Computed values

formula	space group	system	method	average volume per atom [Å³ per atom]	measured
ThGe2O6	C2/m	-	r²SCAN	12.4	-
Bi2Te2Se	R-3m	-	HSE06+D3	30.5	-
TlAlTe2	C2/m, #12	-	r2SCAN+rVV10	33.2	-
NaAgTe	Pnma, #62	-	HSEsol	24.5	-
Mg2Ru4SnSb	P4/mmm	-	r²SCAN	15.4	-
NiCoMnF6	Cmmm	-	r2SCAN+U	12.0	-
LiBePS4	P-42c, #112	-	r2SCAN+rVV10	18.5	-
CH4O2Se	P-1, #2	-	r2SCAN+rVV10	10.2	-
Na7AsTe2	I4/mmm, #139	-	r²SCAN	28.1	-
cubic sodium perchlorate	F-43m, #216	-	r²SCAN	16.2	volume = 15.88 Å³/atom (diffraction)
Cs2NaBr3	Immm	-	r2SCAN+rVV10	40.7	-
BeHF	P-4	-	r²SCAN	10.2	-
Rb3ZrF7	Fmm2, #42	-	r²SCAN	19.0	-
Ce3Ga2B12	I41/amd	-	r²SCAN	12.1	-
VCo3B2	P6/mmm, #191	spin polarization neglected	r²SCAN	9.3	-
EuMnCl4	Cmcm	-	GGA-PBE	31.4	-